{"formula": "auricupride (AuCu₃)", "case": "(110) surface", "xc": "DFT-r2SCAN", "work function [eV]": 4.6}
{"formula": "CoSn₂ (110)/K₂Pt (111) contact", "xc": "r2SCAN+rVV10 with HSE06 band edges", "remark": "this method failed a lab check: a barrier's change between two metals on one substrate", "electron barrier [eV]": 0.585, "hole barrier [eV]": 1.24}
{"formula": "Si₂N₂O (110)/tetragonal GeO₂ (100) interface", "xc": "r2SCAN+rVV10 with HSE06 band edges", "valence offset (film less substrate) [eV]": 2.02, "conduction offset (film less substrate) [eV]": 4.92}
{"formula": "Fddd Sc2Se3(001) on Pnma LaGaO3(001)", "xc": "r2SCAN+rVV10", "work of separation [J/m²]": 1.34, "shortest distance across [Å]": 1.92, "interface dipole [eV]": -0.110}
{"formula": "I4/mcm Fe2B(001) on P41212 SiO2(001)", "xc": "r2SCAN+rVV10", "shortest distance across [Å]": 1.40, "interface dipole [eV]": -0.419}
{"formula": "CoSi₂ (110)/Mo₃Ga (100) interface", "xc": "r2SCAN+rVV10", "work of separation [J/m²]": 3.85, "shortest distance across [Å]": 2.28, "contact potential [eV]": 0.781}
{"formula": "SrSnO₃/KNbO₃ heterojunction, (001) orientation, at the in-plane lattice constant of KNbO₃", "xc": "a dielectric-dependent hybrid with spin–orbit coupling", "hole barrier from the first layer into the second [eV]": -0.662, "calculated first layer's gap [eV]": 4.49, "calculated second layer's gap [eV]": 2.89}
{"formula": "Na (110)/KErS₂ (0001) contact, fit 4", "xc": "r2SCAN+rVV10 with HSE06 band edges", "remark": "this method failed a lab check: a barrier's change between two metals on one substrate; 4f levels left out", "electron barrier [eV]": 1.74, "hole barrier [eV]": 1.46}
{"formula": "Re (0001)/single-layer PtSe₂ contact", "xc": "r2SCAN+rVV10 with HSE06 band edges", "remark": "this method failed a lab check: a barrier's change between two contacts, against spectra", "electron barrier [eV]": 1.02, "hole barrier [eV]": 0.718}
{"formula": "SrHfO₃/SrₓPb₁₋ₓHfO₃ (x = 0.5) heterojunction, (001) orientation, at the in-plane lattice constant of SrHfO₃", "xc": "a dielectric-dependent hybrid with spin–orbit coupling", "hole barrier from the first layer into the second [eV]": -1.23, "calculated first layer's gap [eV]": 6.44, "calculated second layer's gap [eV]": 4.24}
{"formula": "(100) GaGeO₃ surface", "sg": "P2₁/c", "xc": "DFT-r2SCAN", "ionization energy [eV]": 6.1}
{"formula": "Au (001)/SnO₂ (101) stack", "xc": "r2SCAN+rVV10 with HSE06 band edges", "electron barrier [eV]": 0.144, "experimental value": "Au on SnO2: Schottky barrier for electrons 0.98 eV (298 K, photoresponse)"}
{"formula": "RbErO₂ (101̄4)/rhombohedral GeTe (112̄0) interface", "xc": "r2SCAN+rVV10 with HSE06 band edges", "remark": "4f levels left out", "valence offset (film less substrate) [eV]": -2.19}
{"formula": "Au(111) on K-ended KMgF3(001) (cubic perovskite structure)", "xc": "r2SCAN+rVV10 with HSE06 band edges", "electron barrier [eV]": 6.09}
{"formula": "P-3m1 Ta2C(0001) on P-6m2 LiPd(10-10), fit 4", "xc": "r2SCAN+rVV10", "work of separation [J/m²]": 4.38, "shortest distance across [Å]": 2.61, "contact potential [eV]": 0.480}
{"formula": "Fddd TiGe2(010) on P63/mmc CrSb(0001)", "xc": "r2SCAN+rVV10", "work of separation [J/m²]": 2.32, "shortest distance across [Å]": 2.49, "contact potential [eV]": 1.22}
{"formula": "MgWO₄ (110)/SiO₂ (001) [P4₁2₁2] interface, fit 2", "xc": "r2SCAN+rVV10 with HSE06 band edges", "valence offset (film less substrate) [eV]": 0.317, "conduction offset (film less substrate) [eV]": -2.42}
{"formula": "Ta₂Se/single-layer WSe₂ contact", "xc": "r2SCAN+rVV10 with HSE06 band edges", "remark": "this method failed a lab check: a barrier's change between two contacts, against spectra", "electron barrier [eV]": 0.425, "hole barrier [eV]": 1.32}
{"formula": "monolayer MoSSe (Se side down) on Tl(0001)", "xc": "r2SCAN+rVV10 with HSE06 band edges", "remark": "this method failed a lab check: a barrier's change between two contacts, against spectra", "electron barrier [eV]": 0.450, "hole barrier [eV]": 1.50}
{"formula": "Rh2MoO6", "sg": "P42/mnm", "xc": "DFT-r2SCAN", "net magnetic moment [μB/atom]": 0.0}
{"formula": "NbAs₂ (201̄)/rhombohedral MoS₂ (0001) interface, fit 2", "xc": "r2SCAN+rVV10", "remark": "this method failed a lab check: work of separation", "work of separation [J/m²]": 0.391}
{"formula": "Ta₂C (0001)/Ca₂Al₂O₅ (110) interface", "xc": "r2SCAN+rVV10", "shortest distance across [Å]": 1.94, "interface dipole [eV]": 1.80}
{"formula": "Cs₂O (0001)/cubic ZrO₂ (111) interface", "xc": "r2SCAN+rVV10 with HSE06 band edges", "valence offset (film less substrate) [eV]": 4.12, "conduction offset (film less substrate) [eV]": 1.39}
{"formula": "KYS₂ (0001)/NaYS₂ (0001) interface", "xc": "r2SCAN+rVV10 with HSE06 band edges", "valence offset (film less substrate) [eV]": -0.00420, "conduction offset (film less substrate) [eV]": 0.0660}
{"formula": "P63/mmc NiAs(10-10) on Im-3m W(110)", "xc": "r2SCAN+rVV10", "work of separation [J/m²]": 3.35, "shortest distance across [Å]": 2.49, "contact potential [eV]": 0.118}
{"formula": "HfRu (110)/Ba₂Nb₅O₉ (001) interface", "xc": "r2SCAN+rVV10", "work of separation [J/m²]": 1.92, "shortest distance across [Å]": 2.23, "contact potential [eV]": 1.41}
{"formula": "Fm-3m ZrN(100) on Fm-3m Cs2ZrCl6(100)", "xc": "r2SCAN+rVV10", "remark": "this method failed a lab check: work of separation", "work of separation [J/m²]": 0.284}
{"formula": "AlₓGa₁₋ₓN (x = 0.1875)/AlₓGa₁₋ₓN (x = 0.375) heterojunction, (101̄0) orientation, at the in-plane lattice constant of Al₀.₁₈₇₅Ga₀.₈₁₂₅N", "xc": "HSE06 with spin–orbit coupling", "remark": "this method failed a lab check: barrier for holes", "hole barrier from the first layer into the second [eV]": 0.140}
{"formula": "NaLuS₂ (101̄4)/CaS (100) interface", "xc": "r2SCAN+rVV10", "work of separation [J/m²]": 1.27, "shortest distance across [Å]": 2.72, "interface dipole [eV]": 0.448}
{"formula": "V₂GaC (0001)/TmTl (111) interface", "xc": "r2SCAN+rVV10", "work of separation [J/m²]": 2.80, "shortest distance across [Å]": 2.84, "contact potential [eV]": 0.564}
{"formula": "MgZn3Te4", "sg": "I-42m", "xc": "DFT-HSE06", "calculated band gap [eV]": 2.4, "experimental value": "MgZn3Te4 (alloy, F-43m): band gap 2.4 eV (UV-vis-NIR transmittance)"}
{"formula": "I4/mmm BaO2(001) on Fd-3m MgIn2S4(100)", "xc": "r2SCAN+rVV10 with HSE06 band edges", "valence offset (film less substrate) [eV]": 0.748, "conduction offset (film less substrate) [eV]": 1.88}